Computed values

Task: estimate the LDA result for CdS (space group #186) (constrained to the CdSe lattice) (remark: without LO-TO splitting).
Answer: maximum zone-center phonon frequency (no LO-TO splitting) 253 cm⁻¹
In experiments on CdS (F-43m), the highest zone-centre phonon is 246 cm⁻¹ (film, 4.1 nm, 100 K, in situ resonant Raman).

Q: What does PET-OMat-S (machine-learned potential) give for PtZnSn8 (space group C222) (remark: without LO-TO splitting)?
A: The maximum zone-center phonon frequency (no LO-TO splitting) is 151 cm⁻¹.

Q: What does SevenNet-0+D3(BJ) (machine-learned potential) give for CdHgSTe (space group #156) (uniaxially strained by +0.5% along [0001]) (remark: without LO-TO splitting)?
A: The maximum zone-center phonon frequency (no LO-TO splitting) is 247 cm⁻¹.

Task: estimate the GGA-PBEsol result for anatase-type ZrO$_2$ (-1% (001) biaxial strain) (remark: without LO-TO splitting).
Answer: maximum zone-center phonon frequency (no LO-TO splitting) 639 cm⁻¹
Experimentally, unstrained ZrO2 (monoclinic, P21/c) has a highest zone-centre phonon of 753 cm⁻¹ (powder, Raman spectroscopy).

Q: What does MACE-MPA-0+D3(BJ) (machine-learned potential) give for LiPSe2 (space group Cm) (remark: without LO-TO splitting)?
A: The maximum zone-center phonon frequency (no LO-TO splitting) is 352 cm⁻¹.

Task: estimate the GGA-PBEsol result for MgInCH (space group #123) (remark: without LO-TO splitting).
Answer: maximum zone-center phonon frequency (no LO-TO splitting) 891 cm⁻¹

Task: estimate the r²SCAN result for LiCuS (space group #194) (+3% equibiaxial strain in (0001), other strain components zero) (remark: without LO-TO splitting).
Answer: maximum zone-center phonon frequency (no LO-TO splitting) 343 cm⁻¹

Task: estimate the PBE+D3(BJ) result for InAs (shear strain of +4.5% between the [001] and [110] directions) (remark: without LO-TO splitting).
Answer: maximum zone-center phonon frequency (no LO-TO splitting) 214 cm⁻¹
Experimentally, unstrained InAs (F-43m) has a highest zone-centre phonon of 221.8 cm⁻¹ (polycrystal, 295 K, micro-Raman).

Task: estimate the r²SCAN result for chlorargyrite (AgCl) (remark: without LO-TO splitting).
Answer: maximum zone-center phonon frequency (no LO-TO splitting) 116 cm⁻¹
As measured, AgCl (Fm-3m) has a highest zone-centre phonon of 105 cm⁻¹ (290 K, far-infrared reflection).

Task: estimate the MACE-MPA-0+D3(BJ) (machine-learned potential) result for ScIn$_2$GaO$_6$ (space group #146) (remark: without LO-TO splitting).
Answer: maximum zone-center phonon frequency (no LO-TO splitting) 615 cm⁻¹

Task: estimate the GGA-PBEsol result for C5Si (space group P3m1) (+0.75% biaxial strain in the (0001) plane) (remark: without LO-TO splitting).
Answer: maximum zone-center phonon frequency (no LO-TO splitting) 1229 cm⁻¹

Q: What does GGA-PBEsol give for half-Heusler ScPdSb (+0.75% (110) biaxial strain) (remark: without LO-TO splitting)?
A: The maximum zone-center phonon frequency (no LO-TO splitting) is 217 cm⁻¹.